## MnWO5 (P-1)
derived from a Pourbaix diagram (r²SCAN+rVV10, with tabulated energies of ions and oxides) results
largest thermodynamic driving force for aqueous decomposition at pH 0 over the 1.23 to 1.8 V potential window, normalized per Mn atom: 1.07 eV

## Mn2Nb2O9 (P1)
derived from a Pourbaix diagram (r²SCAN+U, with tabulated energies of ions and oxides) results
largest thermodynamic driving force for aqueous decomposition at pH 0 over the 1.23 to 1.8 V potential window, normalized per Mn atom: 0.93 eV

## MnSnO4 (P2_1/c)
derived from a Pourbaix diagram (r²SCAN+U, with tabulated energies of ions and oxides) results
largest thermodynamic driving force for aqueous decomposition at pH 0 over the 1.23 to 1.8 V potential window, normalized per Mn atom: 0.94 eV